Simulation summary

## tetragonal Li<sub>5</sub>PO in P4/mmm
OFR2 results
orientationally averaged effective hole mass (harmonic average): 0.400 mₑ

## sulvanite-type Cu<sub>3</sub>VSe<sub>4</sub>, started as Cmm2
PBEsol results
volume: 21.1 Å^3/atom

## orthorhombic ordered HfS<sub>0.5</sub>Se<sub>0.5</sub>Te in Pmm2
SCAN results
remark: doubtful: it includes the strain energy of another functional's geometry
formation energy per atom: -1.06 eV atom⁻¹

## rhombohedral CaMgPH in R-3m, +1% biaxial strain in the (0001) plane
TPSS results
volume: 18.9 Å^3/atom

## PdNi5Te6Se2 in R3m, +1% biaxial strain in the (0001) plane
GAM results
theoretical band-gap energy: 0.00 eV

## CsRb3P2Br10 in Pmm2
PBEsol results
incompressibility: 11 GPa

## cubic VFeCoGa in F-43m
LDA results
volume: 11.1 Å^3/atom

## tetragonal Bi<sub>8</sub>O<sub>8</sub>Te<sub>3</sub>S in P4/mmm, +1.5% shear strain between [110] and [001]
HSE06 results
theoretical band-gap energy: 0.26 eV

## Nb2Ni3Si4 in P-3m1
MACE-MPA-0 (machine-learned potential) results
elastic constant C<sub>44</sub>: 38.78 GPa
polycrystalline Poisson's ratio ν (Hill average): 0.375
polycrystalline P-wave velocity: 6.190 km s⁻¹
transverse elastic wave velocity in the polycrystal: 2.767 km s⁻¹
θ<sub>D</sub> from the mean sound velocity: 380.4 K

## Mn4NiC2As in P-6m2
r²SCAN+rVV10 results
density of states within about 0.2 eV of the Fermi energy: 0.513 states/eV per atom
spin polarization P close to the Fermi level: -39.33 %
largest single-site spin moment (m<sub>max</sub>): 2.710 Bohr magnetons

## Cd3Be5S4Se4 in P3m1, at 16 GPa
rVV10 results
orientationally averaged effective hole mass (harmonic average): 0.284 mₑ

## tetragonal MoIrRh<sub>3</sub>Ni<sub>3</sub> in P-4m2
PBEsol results
ρ: 12.65 g/cm^3
average nearest-neighbor distance: 2.604 Å
a: 3.682 Å
cell length c: 7.482 Å
Rh-site bond length averaged over the 12 nearest neighbours: 2.620 Å

## C₁₀H₁₀AuN₂Se₈ in No. 2
PET-OMAD-S+D3(BJ) (machine-learned potential) results
remark: without LO-TO splitting
highest phonon wavenumber at q = 0 (without LO–TO splitting): 3038 cm^-1

## trigonal ZnCd<sub>5</sub>O<sub>6</sub> in P31m
TASK results
theoretical band-gap energy: 1.02 eV
experiment: ZnCd5O6 (alloy, Fm-3m): optical gap = 2.88 eV (film, optical absorption)

## tetragonal U<sub>3</sub>Si<sub>2</sub>C<sub>2</sub> in I4/mmm
HSE06 results
remark: doubtful: it relaxed to a cell whose proportions differ from the given one's by over 8%
net magnetic moment μ: 0.87 Bohr magnetons per atom

## Ag3Cu2NiBi2 in R3m
WC results
remark: doubtful: it includes the strain energy of another functional's geometry
formation energy per atom: 0.20 eV atom⁻¹

## tetragonal Fe<sub>13</sub>Ir<sub>3</sub> in P4/mmm
HSE06 results
theoretical band-gap energy: 0.00 eV

## PdAgZnTl in F-43m
PET-OMat-S (machine-learned potential) results
remark: without LO-TO splitting
highest phonon wavenumber at q = 0 (without LO–TO splitting): 119 cm^-1

## tetragonal Hf<sub>5</sub>N<sub>4</sub> in I4/m, -2.4% biaxial strain in the (110) plane
r2SCAN results
volume: 12.4 Å^3/atom

## tetragonal URuIn<sub>5</sub> in P4/mmm
PBEsol results
remark: not the ground state
incompressibility: 93 GPa

## tetragonal MnFe<sub>4</sub>Co<sub>2</sub>Pd in I4/mmm
HSE06 results
volume: 13.1 Å^3/atom

## tetragonal GeTe<sub>2</sub> in I4/mcm
LDA results
volume: 27.1 Å^3/atom

## triclinic C<sub>11</sub>H<sub>17</sub>NO<sub>3</sub> in P1, at 4 GPa
BEEF-vdW results
volume: 7.4 Å^3/atom
experiment: C11H17NO3 (P1) at ambient pressure: volume = 8.79 Å³/atom (150 K, diffraction)

## WSnSSe3 in Cm
MVS results
theoretical band-gap energy: 0.00 eV